Formula; Symmetry; System; Theory; Remark; Result; observed
orthorhombic Co3RhRu4; Pmm2; +2% biaxial strain in the (001) plane; SevenNet-l3i5 (machine-learned potential); -; "elastic strain energy 9.547 meV atom⁻¹; average of the two in-plane principal stresses (tension taken as positive) 5.799 GPa"; -
orthorhombic AlGaNSb; Pmc2_1; -; GGA-PBEsol; -; volume 18 Å³ per atom; -
monoclinic ordered AgCl0.8Br0.2; C2/m; +3% biaxial strain in the (001) plane; GGA-PBEsol; -; "a 13.24 Å; unit-cell parameter b 4.010 Å; unit-cell parameter c 9.094 Å; ρ 6.019 g cm⁻³; nearest-neighbor distance averaged over all atoms 2.680 Å; minimum first-shell distance around Br 2.750 Å"; -
cinnabar (mercury(II) sulfide); P3_221; -3% biaxial strain in the (0001) plane; revPBE+D3(BJ); -; m_e* 0.66 mₑ; unstrained HgS (sphalerite, F-43m): electron mass 0.045 m_e
HgZnS2; Cm; -1.5% biaxial strain in the (010) plane; PBEsol+D3(BJ); -; theoretical direct band gap 0.836 eV; -
monoclinic NiMnB2P2; Pm; -2.4% biaxial strain in the (010) plane; GGA-PBEsol; -; "a 4.382 Å; unit-cell parameter b 3.081 Å; unit-cell parameter c 4.851 Å; ρ 5.287 g cm⁻³; nearest-neighbor distance averaged over all atoms 1.991 Å; minimum first-shell distance around P 1.925 Å"; -
3R-WS2; R3m; -2.4% biaxial strain in the (0001) plane; PBE+D3(BJ); -; volume 17 Å³ per atom; unstrained WS2 (R3m): volume 17.74 Å³/atom (diffraction)
h-magnesium monoxide; -; -; GGA-PBE; -; "a 3.517 Å; unit-cell parameter c 4.230 Å; ρ 2.954 g cm⁻³; nearest-neighbor distance averaged over all atoms 2.031 Å; minimum first-shell distance around Mg 2.031 Å; longest Mg–neighbour distance in the first coordination sphere 2.115 Å"; MgO (magnesia, Fm-3m): density 3.58 g/cm³
rhombohedral ScIn3O6; R3; on the lattice of In3GaO6; GGA-PBE; -; total (electronic + ionic) dielectric constant 14; -
tetragonal ordered Sc0.75In0.25N; I4/mmm; -; GGA-PBEsol; -; energy measured from that of the C2/m ordering with an unlike-pair fraction of 46% 11.79 meV atom⁻¹; -
LaYAl2O6; Imm2; -; GGA-PBE; -; volume 11 Å³ per atom; -
InAlSb2; P3m1; +2.4% biaxial strain in the (0001) plane, other dimensions held; GGA-PBE; without LO-TO splitting; highest Γ-point phonon frequency 284 cm⁻¹; -